Computed values

SevenNet-l3i5 (machine-learned potential) gives Mn2Fe4HgGe in R-3m (remark: not the ground state; doubtful: it relaxed to a cell whose proportions differ from the given one's by over 8%; without LO-TO splitting) a top optical phonon of 396 cm-1.

DFT-LDA predicts that rock salt AlN (remark: without LO-TO splitting) has a top optical phonon of 476 cm-1. Experimentally, AlN (F-43m) has a highest zone-centre phonon of 646 cm⁻¹ (film, infrared spectroscopic ellipsometry).